Calculated properties

Cu1 Mn5 Na4 O10 (No. 12) / r2SCAN meta-GGA / maximum on-site magnetic moment 3.30 μ_B / magnetization 0.00 T / FM stabilisation energy against the most favourable competing order -69 meV per magnetic atom
As2 Cs1 Mn2 Na1 (No. 129) / r2SCAN+rVV10 / maximum on-site magnetic moment 4.00 μ_B / magnetization 0.00 T / FM stabilisation energy against the most favourable competing order -425 meV per magnetic atom
Mn1 O2 Rb1 (No. 59) / r2SCAN+U+rVV10 / maximum on-site magnetic moment 3.33 μ_B / magnetization 0.00 T / FM stabilisation energy against the most favourable competing order -49 meV per magnetic atom
URuSb (P-62m) / r2SCAN+rVV10 / maximum on-site magnetic moment 2.16 μ_B / magnetization 0.42 T / spin polarization ratio at the Fermi energy (absolute value) 72 % / FM stabilisation energy against the most favourable competing order 6 meV per magnetic atom
Cr2 Pt1 Zn1 (No. 123) / DFT (PBE) / maximum on-site magnetic moment 2.78 μ_B / magnetization 0.00 T / spin polarization ratio at the Fermi energy (absolute value) 0.0 % / FM stabilisation energy against the most favourable competing order -449 meV per magnetic atom
Cs3NiO2(O2)2 (P-1) / r2SCAN+U / maximum on-site magnetic moment 0.78 μ_B / magnetization 0.05 T / FM stabilisation energy against the most favourable competing order -4 meV per magnetic atom
Fe3 Li3 O12 Sb2 (No. 1) / r2SCAN meta-GGA / maximum on-site magnetic moment 3.86 μ_B / magnetization 0.00 T / FM stabilisation energy against the most favourable competing order -8 meV per magnetic atom
Li2Ce2Si3 (Cmcm) / DFT (PBE) / maximum on-site magnetic moment 0.57 μ_B / magnetization 0.10 T / spin polarization ratio at the Fermi energy (absolute value) 67 % / FM stabilisation energy against the most favourable competing order 6 meV per magnetic atom
La2FeGaN4 (C2) / r2SCAN+rVV10 / maximum on-site magnetic moment 3.22 μ_B / magnetization 0.00 T / FM stabilisation energy against the most favourable competing order -386 meV per magnetic atom
FeO (Ama2) / r2SCAN+U / maximum on-site magnetic moment 3.45 μ_B / magnetization 0.00 T / FM stabilisation energy against the most favourable competing order -32 meV per magnetic atom; vs experiment: FeO (Fm-3m): ordered moment 4.03 μB (for Fe, for the composition Fe₀.₉₉O, at 8 K, by neutron diffraction, on a powder)
Cs1 Nb2 O4 (No. 26) / r2SCAN meta-GGA / maximum on-site magnetic moment 0.13 μ_B / magnetization 0.05 T / spin polarization ratio at the Fermi energy (absolute value) 68 %
Mn1 Ni1 O6 Se2 (No. 14) / r2SCAN+U / maximum on-site magnetic moment 4.23 μ_B / magnetization 0.00 T / FM stabilisation energy against the most favourable competing order -18 meV per magnetic atom
Eu1 H4 Pt5 (No. 65) / r2SCAN meta-GGA (remark: the magnetic order is undecided) / maximum on-site magnetic moment 6.68 μ_B / magnetization 0.64 T / spin polarization ratio at the Fermi energy (absolute value) 19 % / FM stabilisation energy against the most favourable competing order 1 meV per magnetic atom
Cr1 U2 (No. 191) / r2SCAN meta-GGA / maximum on-site magnetic moment 2.32 μ_B / magnetization 0.00 T / spin polarization ratio at the Fermi energy (absolute value) 0.0 % / FM stabilisation energy against the most favourable competing order -36 meV per magnetic atom
Br4 Fe1 Li2 (No. 65) / r2SCAN meta-GGA / maximum on-site magnetic moment 3.58 μ_B / magnetization 0.00 T / FM stabilisation energy against the most favourable competing order -3 meV per magnetic atom
Co1 F6 Tc1 (No. 148) / r2SCAN meta-GGA / maximum on-site magnetic moment 2.59 μ_B / magnetization 0.00 T / FM stabilisation energy against the most favourable competing order -40.1 meV per magnetic atom
Cl6 Tc1 V1 (No. 162) / r2SCAN+U / maximum on-site magnetic moment 2.51 μ_B / magnetization 0.32 T
As1 N2 U2 (No. 139) / r2SCAN meta-GGA / maximum on-site magnetic moment 1.33 μ_B / magnetization 0.40 T / spin polarization ratio at the Fermi energy (absolute value) 100 % / FM stabilisation energy against the most favourable competing order 43.9 meV per magnetic atom; vs experiment: As1 N2 U2 (P-3m1): ordered moment 1.6 μB (for U, at 4 K, by neutron diffraction)
Mn3Ir5P (P4/nmm) / r2SCAN meta-GGA / maximum on-site magnetic moment 3.50 μ_B / magnetization 0.00 T / spin polarization ratio at the Fermi energy (absolute value) 0.0 % / FM stabilisation energy against the most favourable competing order -302 meV per magnetic atom
FeIn2F4 (I4/mmm) / r2SCAN+U / maximum on-site magnetic moment 3.42 μ_B / magnetization 0.00 T / FM stabilisation energy against the most favourable competing order -27 meV per magnetic atom
Cl6 Cr1 Ti1 Tl2 (No. 12) / r2SCAN meta-GGA / maximum on-site magnetic moment 3.33 μ_B / magnetization 0.00 T / FM stabilisation energy against the most favourable competing order -107 meV per magnetic atom
CoFe4AlO8 (P-1) / r2SCAN+U / maximum on-site magnetic moment 3.92 μ_B / magnetization 0.16 T / FM stabilisation energy against the most favourable competing order -166 meV per magnetic atom
Gd3 Pb2 Pt13 (No. 44) / r2SCAN meta-GGA / maximum on-site magnetic moment 7.02 μ_B / magnetization 0.25 T / spin polarization ratio at the Fermi energy (absolute value) 1 % / FM stabilisation energy against the most favourable competing order 0.0 meV per magnetic atom
GdAlWO6 (P312) / r2SCAN+U (remark: the magnetic order is undecided) / maximum on-site magnetic moment 6.88 μ_B / magnetization 0.75 T / FM stabilisation energy against the most favourable competing order 0.0 meV per magnetic atom